DFT results

formula & symmetry & case & method & remark & result & expt. \\
\hline
NiMnPI & No. 156 & - & DFT-PBE & - & formation enthalpy -0.1 eV per atom & - \\
zinc-blende SiGe & - & - & GW (G₀W₀@LDA) & - & computed minimum direct energy gap 2.215 eV & - \\
SrGa2In2 & Imm2 & -2.4% biaxial strain in the (010) plane & DFT-PBE & - & lattice parameter a 4.483 Å; unit-cell parameter b 5.001 Å; c 11.35 Å; ρ_calc 5.959 g/cm^3; mean nearest-neighbour distance 2.844 Å; minimum first-shell distance around In 2.647 Å & - \\
rhombohedral Bi & No. 166 & - & optB86b-vdW & - & V/N 35 A^3/atom & volume 35.38 Å³/atom (diffraction) \\
Fe2TiC & No. 225 & - & DFT-PBEsol & - & formation enthalpy 0.4 eV per atom & - \\
SrSnRhO4 & I4mm & - & DFT-PBEsol & doubtful & N(E) within ~0.2 eV of E_F 0.363 states/eV per atom & - \\
BiLiO3 & No. 148 & at the lattice parameters of LiNbO3 & PBE0@PBE & - & computed minimum direct energy gap 3.713 eV & unstrained BiLiO3 (Pccn): optical gap 1.7 eV (diffuse reflectance) \\
WAu2S4 & No. 111 & +1.5% [110] uniaxial strain & PBE+D3(BJ) & - & computed VBM–CBM gap 0.7 eV & - \\
InN & No. 187 & - & DFT-PBEsol & - & ρ_calc 8.201 g/cm^3; mean nearest-neighbour distance 2.360 Å; lattice parameter a 3.216 Å; c 2.912 Å; smallest separation between any indium atom and another atom 2.360 Å & InN (hexagonal, P63mc): density 6.88 g/cm³ (298 K) \\
MnW2Si & No. 225 & - & DFT-PBEsol & not the ground state & V/N 14 A^3/atom & - \\
Na2K2OI2 & No. 139 & (001) in-plane biaxial strain of +3.6% & PET-OMAD-S+D3(BJ) (machine-learned potential) & - & V/N 30 A^3/atom & - \\
HfNF & No. 216 & -3.6% [111] uniaxial strain, lateral dimensions fixed & DFT-PBE & - & strain energy 13.05 meV atom⁻¹; stress along the uniaxial loading direction (positive for tension) -10.66 GPa & - \\
Zn2SnGeO6 & R3 & -1.5% uniaxial strain along [0001] & HSE06@PBE & - & computed minimum direct energy gap 3.349 eV & - \\
TiCrN2 & R-3m & at 4.5 GPa & MACE-MPA-0 (machine-learned potential) & - & V/N 9 A^3/atom & - \\
SnSiO4 & No. 166 & - & rigid-ion Morse (force field) & - & elastic stiffness c44 18.02 GPa & - \\
FeMn3F8 & No. 10 & - & PBE+U & - & magnetization M 0.1 Bohr magnetons per atom & - \\